| crystal | symmetry | case | method | remark | result | experiment |
|---|---|---|---|---|---|---|
| hexagonal lanthanum oxysulphide | - | +1.5% biaxial strain in the (0001) plane | GGA-PBEsol | - | lowest optical-branch frequency at the BZ center (negative for an imaginary mode) 104.6 cm^-1; lattice thermal conductivity (κxx + κyy + κzz)/3 at 300 K 9.344 W/(m K); κL perpendicular to c at 300 K 9.930 W/(m K); phonon thermal conductivity along the c-axis at 300 K 8.171 W/(m K); average lattice thermal conductivity of the isotopically pure crystal at 300 K 9.356 W/(m K) | unstrained La2O2S (hexagonal, P-3m1): thermal conductivity = 0.05 W/(cm K) (single crystal) |
| CaBr2 | Fm-3m | - | r2SCAN meta-GGA | - | cell volume per atom 30.3 Å^3/atom | CaBr2 (Pnnm): volume = 32.74 Å³/atom (diffraction) |
| LuZnSn | F-43m | on the lattice of LuAuSn | DFT-LDA | - | lowest optical-branch frequency at the BZ center (negative for an imaginary mode) 118.4 cm^-1 | - |
| L12 ScGa3 | Pm-3m, No. 221 | -1.5% biaxial strain in the (111) plane | GGA-PBEsol | doubtful | electron-phonon coupling constant λ 0.498 | unstrained ScGa3 (Pm-3m): electron–phonon coupling constant = 0.45 (by McMillan's formula, inverted McMillan formula from Tc and the Debye temperature) |